Simulation summary

compound & symmetry & functional & calculated direct band gap [eV] & experiment \\
\hline
indium disilicate & C2/m, #12 & mBJ & 5.146 & - \\
lead metavanadate & C2/m, #12 & HSEsol & 3.351 & PbV2O6 (Pnma): band gap = 2.6 eV \\